DFT results

tetragonal CuGaI4 (I-4)
functional: r²SCAN
volume: 37.8 Å³/atom
lab value: volume = 35.91 Å³/atom (diffraction)

tetragonal NaMgBN2 (I-4m2), [001] axis strained by -2.25%, remaining dimensions unchanged
functional: PBEsol
energy relative to the unstrained cell: 2.532 meV/atom
uniaxial stress, positive in tension: -2.425 GPa

hexagonal Cu2Si (P-62m)
functional: r²SCAN
lattice constant a: 6.907 Å
lattice constant c: 2.619 Å
density: 7.144 g/cm³
mean distance to the nearest neighbour: 2.473 Å
shortest distance from Cu to another atom: 2.434 Å

monoclinic MgCuZn (Pm)
functional: vdW-DF2
volume: 16.7 Å³/atom